crystal  space group  method  calculated band gap [eV]  experiment
NaOH  P4mm  DFT-HSE06  4.6  -
PtSbTe  P213  DFT-HSE06  0.0  -
SrCa2WO6  Pc  DFT-HSE06  4.7  -
LaNiSn3  I4mm  DFT-r2SCAN  0.0  -
HgZnO2  I-4m2  DFT-HSE06  2.4  -
perovskite KTaO3  -  r²SCAN+rVV10  2.6  band gap = 3.4 eV
RbLaCu2O4  P4/mmm  DFT-r2SCAN  0.2  -
Sb2AsS2  C2/m  DFT-HSE06  0.7  -
Nb5GaSn2  I4/mcm  DFT-r2SCAN  0.0  band gap = 0 eV (a metal, no gap)
Ba3Mn2MoO9  R3m  r²SCAN+U  1.3  -
W3Se2Br12  P-1  DFT-HSE06  0.9  -
BaAl2TeSe3  Aem2  HSEsol  3.2  -
ullmannite-type IrSbSe  P213  DFT-HSE06  1.9  -
Rb2NiP2  I4/m  DFT-HSE06  0.8  -
K3Ag3Bi2  R-3m  DFT-HSE06  1.5  -
LiFeCl3  Fddd  r²SCAN+rVV10  0.8  -
Cu2GaAlS4  Pmn21  DFT-HSE06  2.4  -
Li12Ba4La  P-6m2  DFT-r2SCAN  0.0  -
rock-salt SnTe  Fm-3m  DFT-HSE06  0.2  band gap = 0.2 eV
TlYI4  P21/c  DFT-r2SCAN  3.2  -
AgYW2O8  P-1  DFT-HSE06  3.0  -
La2PdH2O2  I4/mmm  DFT-HSE06  1.1  -
K2LiTlCl6  Fm-3m  DFT-r2SCAN  2.1  -
La2SnO2S3  Cmc21  GW (G₀W₀@r²SCAN)  3.2  -
LuSbSe3  Pnma  DFT-HSE06  1.5  -
VRh2Pd2  Cmmm  DFT-r2SCAN  0.0  -
Li3Ni2N2  Pmm2  DFT-r2SCAN  0.0  -
KPdO  Cmme  DFT-HSE06  0.0  -
chalcopyrite CuGaSe2  -  DD-r²SCANH with spin-orbit coupling  1.3  band gap = 1.63 eV (chalcopyrite, 298 K, one of two listed values)
KSbS2  C2/c  DD-RSH-CAM with spin-orbit coupling  2.6  band gap = 1.67 eV (polycrystal, 300 K, database entry flagged as not calculated)
NaTl3Te4  I422  DFT-HSE06  0.9  -
Cs3YF6  P-1  DFT-HSE06  8.1  -